Within Stillinger-Weber (force field), Cd5SSe4 (I-4, tetragonal) is found to have a mean atomic volume of 27 Å³ per atom.
Within r2SCAN, a neutral Zn-site vacancy (V_Zn) (5-fold site) in Ca2Cu4Zn3Al (P-4m2, tetragonal) (supercell size: 30 atoms, reference: pure elements) (remark: doubtful) is found to have a ΔEf of 1.0 eV.
Within HISS, a Li2BaSrSb2(11-20) slab (P-3m1, trigonal) (9.7 Å thin film) is found to have a conduction band minimum below the vacuum level of 2.1 eV.
Within PBEsol, Ca3Zn (Cmcm, orthorhombic) is found to have a density of states within about 0.4 eV of the Fermi energy of 1.099 states/eV per atom.
Sc4In3AlN8 (Pmm2, orthorhombic) was studied in HSE06, where its theoretical largest Eg near the Fermi energy equals 1.417 eV and its theoretical gap between the highest occupied and lowest unoccupied levels equals 1.417 eV.
Within r2SCAN, Co2Zr3Si4 (C2/m) is found to have a density of states within about 0.4 eV of the Fermi energy of 0.568 states/eV per atom.
a CaPtAs(1 1 0) slab (Pmc21, orthorhombic) (7.8 Å thin film) was studied in HISS, where its conduction band minimum below the vacuum level equals 3.2 eV.
Within PBEsol+D3(BJ), an Al2BP2As(11-20) slab (P3m1, trigonal) (7.4 Å thin film) is found to have a conduction band minimum below the vacuum level of 4.3 eV.
A neutral As-site vacancy (V_As) (site 3 of 3) in La2MnPt3As4 (P-4m2, tetragonal) (30 atoms per supercell) was studied in r2SCAN+rVV10 (remark: not the ground state), where its density of states within about 0.4 eV of the Fermi energy equals 0.368 states/eV per atom, its spin polarisation near the Fermi level equals -4.52 %, its net spin magnetization integrated over the cell equals 13.21 Bohr magnetons and its largest local spin magnetic moment μ_spin equals 4.187 Bohr magnetons.
A film, in (101) orientation, of Ca3La4 (~11 Å thick ({771} of the parent cubic lattice), outermost Ca replaced by Sr) was studied in PBEsol, where its electron work function equals 2.8 eV.
Cu3Ge (P63/mmc, hexagonal) was studied in r2SCAN+rVV10, where its mean atomic volume equals 12 Å³ per atom.
Within PBEsol+D3, a two-dimensional (2D) nanosheet of Bi2Sb4SeTe8 (Cm, monoclinic) (1-layer) (remark: doubtful) is found to have a conduction band minimum below the vacuum level of 4.3 eV.
A neutral La-site vacancy (V_La) (site 2 of 2) in La3TiPd12 (P4/mmm, tetragonal) (32 atoms per supercell) was studied in r2SCAN, where its density of states within about 0.4 eV of the Fermi energy equals 0.450 states/eV per atom.
Within LDA, a film, in (100) orientation, of CdHgS2 (~10 Å thick ({110} of the parent cubic lattice), outermost S replaced by Te) is found to have a conduction band minimum below the vacuum level of 4.4 eV.
A neutral I-site vacancy (V_I) in LaF2I (R-3m, rhombohedral) (supercell size: 32 atoms, reference: pure elements) was studied in LDA (remark: doubtful: it includes the strain energy of another functional's geometry), where its ΔEf equals 4.1 eV.
An As-for-N substitution (As_N) (next to 5 Ti and 1 Zr) in ZrTi2Nb2N5 (I4mm, tetragonal) (1/25 substitution) was studied in PBEsol, where its density of states within about 0.4 eV of the Fermi energy equals 0.382 states/eV per atom.
Within SevenNet-l3i5 (machine-learned potential), a Ge-for-As substitution (Ge_As) (site 1 of 4) in Ga7AlAs8 (Cmm2, orthorhombic) (1/16 substitution) is found to have a substitution energy E_sub of 0.8 eV.
A Cu-for-Ni substitution (Cu_Ni) in NiC2O4 (P21/c, monoclinic) (1/4 substitution) was studied in PBEsol (remark: not the ground state; doubtful), where its largest local spin magnetic moment μ_spin equals 1.563 Bohr magnetons.
a SrCu2In5(0 0 1) slab (C2/m, monoclinic) (12.1 Å thin film) was studied in HSE06, where its electron work function equals 4.2 eV.
Within r2SCAN+D4, the (100) surface of LaAgOSe (P4/nmm) (10.2 Å film) is found to have a theoretical E_gap of 1.2 eV.
Rb3K2LiBi2 (R-3m, rhombohedral) was studied in MACE-MPA-0 (machine-learned potential), where its mean atomic volume equals 42 Å³ per atom.
A (11-20) film of BaSrCu2Si2 (about 8 Å thick, with La for the outermost Ba) was studied in r2SCAN, where its electron work function equals 3.4 eV.
Within SOGGA, a W-for-In substitution (W_In) in β-InSe (P63/mmc, hexagonal) (1/16 substitution) (remark: doubtful: the moment doesn't fit the electron count, so bands are partly filled on this k-mesh) is found to have a theoretical largest Eg near the Fermi energy of 0.261 eV and a theoretical gap between the highest occupied and lowest unoccupied levels of 0.000 eV. Experimentally, InSe (P63/mmc) has a band gap of 1.34 eV (as the energy of the lowest free exciton, at 17 K, by optical absorption, on a single crystal).
A Mg-for-Zn substitution (Mg_Zn) in LaZnNiGe2 (I-4m2, tetragonal) (1/5 substitution) was studied in r2SCAN, where its density of states within about 0.4 eV of the Fermi energy equals 0.317 states/eV per atom.
Within HSE06, Cr2PdTe6 (P-31m, trigonal) (remark: doubtful: it includes the strain energy of another functional's geometry) is found to have a formation enthalpy of -0.4 eV/atom.
Within r2SCAN+D3(BJ), a sheet of Sr2TeBr2 (R-3m) (1 layer) is found to have a conduction band minimum below the vacuum level of 2.8 eV.
Within HSE06, a neutral Ca-on-Ba antisite (Ca_Ba) (next to 2 Ba, 8 Ca and 4 Sr) in Ba5Sr2Ca5 (C2/m, monoclinic) (36 atoms per supercell) is found to have a density of states within about 0.4 eV of the Fermi energy of 1.215 states/eV per atom.
an Ag2Zn2TeO6(0 1 0) slab (C2/m, monoclinic) (9.2 Å thin film) was studied in mBEEF (remark: doubtful: it includes the strain energy of another functional's geometry), where its surface energy per unit area equals 0.5 J/m2.
Within HSEsol, a Mn-for-Fe substitution (Mn_Fe) (site 2 of 2) in CaFe2BiO6 (R3, rhombohedral) (25% Mn substitution) is found to have a net spin magnetization integrated over the cell of 17 Bohr magnetons and a largest local spin magnetic moment μ_spin of 4.022 Bohr magnetons.
Within r2SCAN+D3(BJ), Sc6SiSe3S2 (C2/m, monoclinic) is found to have a density of states within about 0.4 eV of the Fermi energy of 0.442 states/eV per atom.
Cd3SnS2Se2 (Pmm2) was studied in HSE06, where its theoretical E_gap equals 0.0 eV.
Within SCAN+rVV10, BaAg2Bi2 (P21/m) is found to have a density of states within about 0.2 eV of the Fermi energy of 0.355 states/eV per atom.